| compound | symmetry | case | functional | result | measured |
|---|---|---|---|---|---|
| GeSi2 | C2/c | - | GFN1-xTB (tight binding) | calculated band gap 0.22 eV | - |
| cubic BN | F4̄3m | uniaxial [110] strain of +1.2% | PBE | calculated smallest direct gap 8.563 eV | BN (hexagonal (layered), P63/mmc): smallest direct gap = 6.42 eV (film, 300 K, photocurrent excitation spectroscopy) |